DFT results

Formula & Symmetry & Case & Theory & Result & measured \\
\hline
cubic ordered Mg$_{0.25}$Hg$_{0.75}$S & P$\bar{4}$3m, no. 215 & - & r²SCAN+rVV10 & magnetization M 0.00 μB per atom & - \\
YRuO3 & Pnma & - & r2SCAN & shear modulus G 78 GPa; Young's modulus E 208 GPa & - \\
BeSnP2 & I-42d & - & r2SCAN & theoretical density 3.96 g/cm³; decomposition energy (negative if stable) 5 meV/atom; atomisation energy per atom 3.75 eV/atom & - \\
Mg2InPN4 & Pmn21 & - & the RPA on formation and cohesion (on r²SCAN's orbitals) & atomisation energy per atom within the random phase approximation (RPA) 4.24 eV/atom & - \\
LiV4O10 & P1 & - & r²SCAN+U & K$_0$ 31 GPa & - \\
YCoGa3Ge & I4mm & - & r2SCAN & atomic volume 17.2 Å³/atom & - \\
rhombohedral CaLa$_2$SnO$_6$ & R$\bar{3}$, no. 148 & - & HSE06 & calculated energy band gap 5.78 eV & - \\
Th3Sn2N2 & C2/m & - & r²SCAN+rVV10 & atomic volume 24.7 Å³/atom & - \\
Bi4Ta2O11 & P-1 & (010) surface & r2SCAN & E$_{surf}$ 0.59 J/m² & - \\
K2Ca3Br8 & C2/m & - & GW (G₀W₀@r²SCAN) & calculated energy band gap 7.63 eV & - \\
orthorhombic Mn$_3$Rh & Cmcm, no. 63 & - & r2SCAN & magnetization M 1.06 μB per atom & - \\
tetragonal Fe$_5$GeB$_2$ (103) surface & I4/mcm, no. 140 & - & r2SCAN & E$_{surf}$ 2.12 J/m² & - \\
Ti8N5 & R-3m & - & r2SCAN & magnetization M 0.00 μB per atom & - \\
triclinic Ti$_2$V$_4$O$_9$ & P$\bar{1}$, no. 2 & - & r²SCAN+U & E$_f$ -2.75 eV/atom & - \\
hexagonal CoGa$_2$Al$_6$ & P$\bar{6}$2m, no. 189 & - & r2SCAN & atomic volume 15.6 Å³/atom & - \\
Rb2SiI6 & Fm-3m & - & HSE06 & calculated energy band gap 0.67 eV & - \\
tetragonal strontium hydride iodide & P4/nmm, no. 129 & - & r²SCAN+rVV10 & atomic volume 25.9 Å³/atom & volume 26.91 Å³/atom (diffraction) \\
triclinic BaFe$_2$(P$_2$O$_7$)$_2$ & P$\bar{1}$, no. 2 & - & r²SCAN+U & atomic volume 13.5 Å³/atom & volume 13.36 Å³/atom (295 K, diffraction) \\
Ni3Ti-type TiPd$_3$ (10$\bar{1}$0) surface & - & - & r2SCAN & E$_{surf}$ 1.93 J/m² & - \\
SrSeO4 & I41/a & - & r2SCAN & shear modulus G 35 GPa; Young's modulus E 92 GPa & - \\
monoclinic Ba$_2$Cu$_2$O$_3$ (110) surface & C2/m, no. 12 & - & r2SCAN & E$_{surf}$ 0.54 J/m² & - \\
triclinic Pb$_3$Ga$_4$O$_{12}$ & P$\bar{1}$, no. 2 & - & r²SCAN+rVV10 & shear modulus G 46 GPa; Young's modulus E 126 GPa & - \\
CuFe2V3O12 & P-1 & - & r²SCAN+U & shear modulus G 40 GPa; Young's modulus E 106 GPa & - \\
MnRuGa2 & P4/mmm & - & r2SCAN & max. atomic moment 3.31 μB; magnetic polarization J 0.00 T; modulus of the electron spin polarization P(E$_F$) 0.00 %; energy gain of the FM state over the most stable alternative spin configuration -13 meV per magnetic atom & - \\